HISS predicts that the (100) surface of FeCoPtNi [I-4m2] (5.5 Å film) (remark: doubtful: the cells may be in different spin or electronic states, so their differences needn't come from the stated change) has a total magnetic moment per atom of 1.65 μB per atom.

r2SCAN+SOC gives the Sc₄BBr₃Cl₂(010) surface [C2/m, no. 12] (5.4 Å thick layer) a workfunction of 2.69 eV.

DFT (PBEsol) gives copper-site antimony in 2H delafossite CuAlO₂ (1 in every 8 substituted) (remark: doubtful: the moment doesn't fit the electron count, so bands are partly filled on this k-mesh) a net spin magnetic moment per cell of 0.872 μB and a highest spin magnetic moment among all atomic sites of 0.148 μB.

DFT (r2SCAN) predicts that a neutral tungsten vacancy in WMo₂Ru₅ [Fmm2, no. 42] (32-atom supercell, referenced to the pure elements) has a formation energy of 3.07 eV.

DFT (PBEsol) gives Rb2K2ZnP2 [R3m] a polycrystalline longitudinal sound velocity of 3.315 km/s, a polycrystalline transverse sound velocity of 1.773 km/s and a θD from the mean sound velocity of 179.7 K.

MACE-MPA-0 (machine-learned potential) predicts that TaRuCo2 [I4/mmm] has an average volume per atom of 13.1 Å³ per atom.

RPA@r2SCAN gives NaLiTiTeO₆ [R3, no. 146] a formation energy of -2.13 eV atom⁻¹.

DFT (PBEsol) predicts that InGeO₃ [P3̄1m, no. 162] has a lowest zone-center optical phonon frequency (negative if imaginary) of 79.27 cm-1, a one-third of the trace of the high-frequency dielectric tensor of 4.250 and a direction-averaged n(0) of 2.062.

PET-OMAD-S (machine-learned potential) predicts that La₂AgAuSi₂ [C2/m, no. 12] has a θD from the mean sound velocity of 257.7 K.

DFT (PBEsol) gives the V₄AuAlC₂(112̄0) surface [P6̄m2, no. 187] (7.2 Å thick layer) an electronic DOS in a window of about ±0.2 eV centered on the Fermi energy of 0.895 states/eV per atom.

r2SCAN+D3(BJ)-ATM predicts that lithium-site magnesium in LiB₆C [Amm2, no. 38] (1 in every 8 substituted) (remark: doubtful) has a net spin magnetic moment per cell of 0.235 μB and a highest spin magnetic moment among all atomic sites of 0.021 μB.

PET-OMat-S (machine-learned potential) gives titanium-site vanadium (site 1 of 2) in HfTi₅Nb₂N₈ [I4/mmm, no. 139] (1 in every 10 substituted) a substitutional energy of 1.63 eV.

DFT (r2SCAN) predicts that a neutral magnesium vacancy (site 1 of 3) in Mg₅NiO₆ [C2/m, no. 12] (36-site supercell) has a mean outward displacement of first-shell atoms from the defect site of 0.151 Å and a maximum atomic displacement in the host lattice of 0.238 Å.

DFT (r2SCAN) gives RbIrPoO₆ [P312, no. 149] a length of lattice vector a of 5.426 Å and a c-axis lattice parameter of 6.285 Å.

DFT (PBEsol) gives the Mg₄Pd₅Cu(101) surface [P4/mmm, no. 123] (12.3 Å thick layer) an electronic DOS in a window of about ±0.2 eV centered on the Fermi energy of 0.316 states/eV per atom.

HSEsol predicts that Fe₃Al₂Ge [P6₃/mmc, no. 194] has a total magnetic moment per atom of 1.11 μB per atom.

r2SCAN+SOC gives Ta₈Nb₄Si₄C₁₅P [P3m1, no. 156] an electronic DOS in a window of about ±0.4 eV centered on the Fermi energy of 0.364 states/eV per atom.

OFR2 predicts that platinum-site nickel (next to 2 Pt, 4 Si, 4 Ti and 2 Zr) in ZrTiPt₂Si₂ [Pmc2₁, no. 26] (1 in every 8 substituted) (remark: doubtful: the average over energy may be far from the value at the Fermi level itself, and can even change the other way) has an electronic DOS in a window of about ±0.4 eV centered on the Fermi energy of 0.381 states/eV per atom.

DFT (PBEsol) gives tantalum-site palladium in Ta₂O₅ [Cmmm, no. 65] (1 in every 8 substituted) a substitutional energy of 10.92 eV.

HSE12s gives silicon-site bismuth (site 8 of 8) in Si₄CGe₃ [Pmm2, no. 25] (12.5% Bi substitution) an electronic DOS in a window of about ±0.4 eV centered on the Fermi energy of 0.177 states/eV per atom.

HISS gives the V₃Mo(110) surface [Fm3̄m, no. 225] (8.5 Å thick layer) (remark: doubtful: it includes the strain energy of another functional's geometry) a surface energy per unit area of 2.82 J m⁻².

DFT (r2SCAN) gives a neutral nickel-on-germanium antisite defect (next to 3 Co and 7 Ni) in CoNiGe [Pmc2₁, no. 26] (24-atom supercell, referenced to the pure elements) (remark: doubtful) a formation energy of 0.42 eV.

DFT (r2SCAN) predicts that strontium-site potassium in Ba₃Sr₂In₄ [P3̄m1, no. 164] (1 in every 8 substituted) has an electronic DOS in a window of about ±0.4 eV centered on the Fermi energy of 0.735 states/eV per atom.

HSE03 gives the Hf₃N₄(101̄1) surface [R3̄m, no. 166] (14.6 Å thick layer) a calculated lowest direct band-gap energy E_dir of 2.405 eV. In the lab, bulk Hf3N4 (I-43d) shows a band gap of 1.8 eV (at an unstated temperature, by x-ray absorption and emission).

hybrid DFT (HSE06) predicts that Mn2Co4Ga2C [I4/mmm] has an electronic DOS in a window of about ±0.2 eV centered on the Fermi energy of 0.162 states/eV per atom, a spin polarization ratio near the Fermi energy of 83.57 % and a highest spin magnetic moment among all atomic sites of 3.096 μB.

hybrid DFT (HSE06) gives Tl2MnSnCl6 [R-3] (remark: not the ground state) a calculated VBM–CBM gap of 3.09 eV.

mBEEF predicts that the Ag₂GeTe₃(010) surface [Cc, no. 9] (13.3 Å thick layer) has an E_vac − E_CBM of 4.85 eV.

WC gives Bi substituting for S (next to 2 Co, 1 Cr and 1 Mg) in MgCoCrS4 [Imma] (1 in 16) a net spin magnetic moment per cell of 13 μB and a highest spin magnetic moment among all atomic sites of 2.980 μB.

r2SCAN+rVV10 gives Ni substituting for Li in ferroelectric LiTaO3 [R3c] (1 in 8) (remark: doubtful: the moment doesn't fit the electron count, so bands are partly filled on this k-mesh) a net spin magnetic moment per cell of 1.106 μB and a highest spin magnetic moment among all atomic sites of 1.405 μB.

EAM (force field) gives FeCu₂Co₂Pt₄ [Cm, no. 8] a polycrystalline transverse sound velocity of 1.831 km/s and a θD from the mean sound velocity of 264.4 K.

DFT (PBEsol) gives a neutral Pt-on-Au antisite in Sc4Pt2AuAg [R-3m] (32-atom cell, from the pure elements) a formation energy of -0.83 eV.

DFT (PBEsol) predicts that CuAgCr₂Sn₂Se₈ [Imm2, no. 44] has an electronic DOS in a window of about ±0.4 eV centered on the Fermi energy of 0.309 states/eV per atom, a spin polarization ratio near the Fermi energy of 20.09 %, a highest spin magnetic moment among all atomic sites of 2.652 μB and an alloy formation enthalpy from the Imma parent compounds CuCrSnSe₄ and AgCrSnSe₄ of 5.695 meV atom⁻¹.